In2SnV3O8 (space group Cc) by r2SCAN -> magnetization M 0.0 μB per atom
fct FePt by LDA -> magnetization M 0.0 μB per atom [experiment: net moment = 1.7 μB/atom]
Sr4FeNbO8 (space group Cmmm) by PBE+U -> magnetization M 0.0 μB per atom
InMn3O8Zn2 (space group R-3m, No. 166) by PBE+U -> magnetization M 0.9 μB per atom
B4Fe2Mo (space group Immm, No. 71), +2.25% biaxial strain in the (100) plane by r2SCAN -> magnetization M 0.4 μB per atom
BiMn2O6Sc (space group R3, No. 146), -2.4% biaxial strain in the (0001) plane, other dimensions held by PBE -> magnetization M 0.8 μB per atom
AuNdSn (space group P63mc, No. 186) by PBEsol -> magnetization M 1.1 μB per atom
B3Ga4Ni3O15 (space group P1, No. 1) by r2SCAN -> magnetization M 0.1 μB per atom